Formula, Space group, Theory, Remark, Result, expt.
Zn2Ni5Mn, I4/mmm, r2SCAN, -, bulk modulus B 174 GPa, -
K3Cm(AsO4)2, P21/m, r2SCAN, -, energy separation to the next valence band of the same spin 0.05 eV, -
KGe2SbBr8, P-1, r2SCAN+rVV10, -, principal component of the electric field gradient at the potassium site -1.31 ×10²¹ V/m²; K quadrupolar asymmetry parameter ηQ 0.54; absolute value of eQV_zz/h at the potassium nucleus 1.91 MHz; highest K NQR frequency 0.998 MHz; principal component of the electric field gradient at the germanium site -8.27 ×10²¹ V/m²; Ge quadrupolar asymmetry parameter ηQ 0.39, -
Pt3Ca4, R-3m, r2SCAN, -, platinum 5d occupation number per atom 9.5; centroid of the occupied Pt 5d PDOS (EF = 0) -2.90 eV, -
InAu6Ge2, C2/m, r2SCAN, -, reflectance at 450 nm 72 %; reflectance at 550 nm 75 %; reflectance at 633 nm 76 %; reflectance at 650 nm 76 %, -
InPd4Sr2Ge3, P-4m2, r2SCAN, "metallic, and in good metals electrons carry most of the heat", bulk-to-shear modulus ratio 3.17; longitudinal sound velocity 4.10 km s⁻¹; shear wave velocity 1.93 km s⁻¹; mean acoustic wave velocity 2.17 km s⁻¹; TD 236 K; lower limit of lattice thermal conductivity 0.59 W m-1 K-1, -
C10H8Cl2Fe, C2/c, r2SCAN+rVV10, -, volume per atom 10 Å3/atom, "volume 10.85 Å³/atom (173 K, diffraction)"
AcNF, C2/m, r2SCAN, -, shortest N–N distance 1.46 Å; shortest Ac–N distance 2.47 Å; shortest Ac–F distance 2.61 Å, -
VAlGaF6, P312, HSE06, -, calculated minimum direct energy gap 3.69 eV, -
ordered Mg0.5Zn0.5Ga, Cmcm, r2SCAN, -, absolute value of eQV_zz/h at the zinc nucleus 1.56 MHz; highest Zn NQR frequency 0.457 MHz; principal component of the electric field gradient at the gallium site -2.64 ×10²¹ V/m²; Ga quadrupolar asymmetry parameter ηQ 0.88; absolute value of eQV_zz/h at the gallium nucleus 10.9 MHz; highest Ga NQR frequency 6.13 MHz, -
HgH4TeO6, Pna21, r2SCAN+rVV10, -, bulk modulus B 50 GPa, -
Na3SbO3, I-43m, r2SCAN, -, antimony 5s occupation number per atom 1.3; centroid of the occupied Sb 5s PDOS (E_VBM = 0) -6.18 eV; antimony 5p occupation number per atom 1.8; centroid of the occupied Sb 5p PDOS (E_VBM = 0) -3.08 eV; oxygen 2p occupation number per atom 5.2; centroid of the occupied O 2p PDOS (E_VBM = 0) -2.08 eV, -
Mn3OF8, P-1, r2SCAN+U, -, magnetization 0.90 T, -
MoSnF6, C2/m, r2SCAN+U shifted to the HSE06 gap, -, calculated excess of the optical onset over the energy gap 2.54 eV; direct absorption edge (α = 10 μm⁻¹) 4.83 eV; absorption coefficient at 589 nm from direct transitions 0.092 per μm; ideal solar cell efficiency for a 0.5 μm thick absorber with direct absorption only 3.2 %, -
GaNiO3, P-1, r2SCAN+U shifted to the HSE06 gap, -, refractive index n at 60° from [010] (λ = 589 nm) 2.42; refractive index at 12° from [001] at a wavelength of 589 nm 3.04; real part of the refractive index at 589 nm with the electric field 31° off the a axis 3.12, -
AlPt3Sr2Si4, P-4m2, r2SCAN, -, partial DOS of Sr 4d states at EF per eV and Sr atom 0.32; partial DOS of Pt 5d states at EF per eV and Pt atom 0.23; partial DOS of Al 3p states at EF per eV and Al atom 0.14; partial DOS of Si 3p states at EF per eV and Si atom 0.36, -
Sn2Ag4Ba3, C2/m, r2SCAN, -, worst-axis ρ0λ 190 ×10⁻¹⁶ Ω m², -
WMo3Se2S6, P3m1, r2SCAN+rVV10, -, bulk-to-shear modulus ratio 1.44; longitudinal sound velocity 4.24 km s⁻¹; shear wave velocity 2.55 km s⁻¹; mean acoustic wave velocity 2.82 km s⁻¹; TD 316 K; lower limit of lattice thermal conductivity 0.74 W m-1 K-1, -
KLaI4, P2/m, r2SCAN+rVV10, -, potassium 3p occupation number per atom 6.0; centroid of the occupied K 3p PDOS (E_VBM = 0) -12.54 eV; lanthanum 5d occupation number per atom 1.7; lanthanum 4f occupation number per atom 0.2; centroid of the occupied La 4f PDOS (E_VBM = 0) -0.84 eV; iodine 5p occupation number per atom 5.4, -
Ni9MgCa2, R-3m, r2SCAN, -, ΔHf -0.1 eV per atom, -
C8H6N2, P212121, r2SCAN+rVV10, -, electron band mass 12.00 m_0, -
NiCN2, P63/mmc, r2SCAN, -, average spin moment ms per Ni site including the moments it induces 1.79 Bohr magnetons, -
ULi2Na3O6, C2/m, r2SCAN, -, volume per atom 11 Å3/atom, -
Rh3MnY2Ge4, P-4m2, r2SCAN, -, plasma frequency 2.99 eV; Fermi-surface rms average of vF 3.51 ×10⁵ m/s; bulk resistivity × electron mean free path 21.2 ×10⁻¹⁶ Ω m²; minimum unscreened plasma frequency 1.59 eV; highest plasma frequency ωp in any direction 3.49 eV; ρ × λ (best axis) 15.8 ×10⁻¹⁶ Ω m², -